First-principles data

Q: What does r2SCAN meta-GGA give for Tl₃₁Bi(P₂O₇)₈ [P1]?
A: The formation enthalpy is -1.77 eV atom⁻¹.

Task: estimate the r2SCAN meta-GGA result for NdYB₂N₄ [R32].
Answer: formation enthalpy -1.58 eV atom⁻¹

When HfN (cubic, Fm-3m) is measured, the formation enthalpy is -369 kJ/mol (298 K).
Task: estimate the GGA-PBEsol result for hafnium nitride [P6₃/mmc].
Answer: formation enthalpy -1.89 eV atom⁻¹

Task: estimate the r2SCAN meta-GGA result for SmCo₂RuB₂ [Cmmm].
Answer: formation enthalpy -0.41 eV atom⁻¹

Task: estimate the HSE06 hybrid DFT result for CuHgBe₂InTe₅ [P2₁].
Answer: formation enthalpy -0.40 eV atom⁻¹

Q: What does r2SCAN+U give for Mn₂ScSbO₆ [P1]?
A: The formation enthalpy is -2.42 eV atom⁻¹.

Q: What does r2SCAN meta-GGA give for LaCu₆Ti₈O₂₄ [Pmmm]?
A: The formation enthalpy is -2.52 eV atom⁻¹.

Experiment gives Gd2Ti2O7 (Fd-3m) a formation enthalpy of -3823 kJ/mol (high-temperature oxide melt solution calorimetry).
Task: estimate the HSE06 hybrid DFT result for gadolinium titanate pyrochlore.
Answer: formation enthalpy -3.44 eV atom⁻¹

Task: estimate the r2SCAN meta-GGA result for copper(I) phosphate [I4̄2m].
Answer: formation enthalpy -1.19 eV atom⁻¹

Task: estimate the r2SCAN meta-GGA result for Ta₈Ni₂₃ [P4/mmm] (nonmagnetic calculation).
Answer: formation enthalpy -0.30 eV atom⁻¹

Q: What does r2SCAN meta-GGA give for Sr₅Rh₂Bi [I4/mcm]?
A: The formation enthalpy is -0.51 eV atom⁻¹.

Task: estimate the r2SCAN meta-GGA result for K₃Na₂Ag₃Sn₄O₁₂ [C2/m].
Answer: formation enthalpy -1.56 eV atom⁻¹

Task: estimate the r2SCAN meta-GGA result for Hf2BN [P-6m2].
Answer: formation enthalpy -1.37 eV atom⁻¹

Task: estimate the r2SCAN+rVV10 result for LiCuZn₂Ga₂Si₆S₆ [C2/m].
Answer: formation enthalpy -0.60 eV atom⁻¹

Task: estimate the HSE06+D3 result for ordered Mg₀.₇₅Cd₀.₂₅Te₀.₇₅S₀.₂₅ [R3m].
Answer: formation enthalpy -0.95 eV atom⁻¹

Task: estimate the r2SCAN meta-GGA result for Zr₃AlSi₅ [Cmcm].
Answer: formation enthalpy -0.65 eV atom⁻¹